Calculated properties

## MgSnAsP [I212121], lattice parameters set to MgGeAsP values
PBEsol results
lowest zone-center optical phonon frequency (negative if imaginary): 30.68 cm⁻¹

## Sr2SnPbSi [Pm], ε_biax = +2.4% in the (010) plane
HSE06 results
theoretical band gap: 0.00 eV

## Al3BN2P2 [P3m1]
optB86b-vdW results
average DOS within approximately ±0.2 eV of the Fermi level: 0.051 states/eV per atom

## wurtzite gallium monophosphide, ε_biax = +1% in the (11-20) plane
MS-B86bl results
theoretical lowest direct bandgap: 1.638 eV
measured: GaP (P63mc): band gap = 2.19 eV (nanostructure, film, 10 K, photoluminescence excitation)

## RhNiZn2 [P4/mmm]
vdW-DF3-opt2 results
remark: without LO-TO splitting
highest Γ-point phonon frequency: 275 cm⁻¹

## Pd10CdIn [C2/m]
LDA results
remark: doubtful: it includes the strain energy of another functional's geometry
formation energy from the elements: -0.23 eV per atom

## ZrAlSe [P4/nmm]
WC results
average DOS within approximately ±0.2 eV of the Fermi level: 0.484 states/eV per atom

## hcp metallic silver
HSE12 results
volume per atom: 17.8 Å³/atom
measured: volume = 17.81 Å³/atom (diffraction)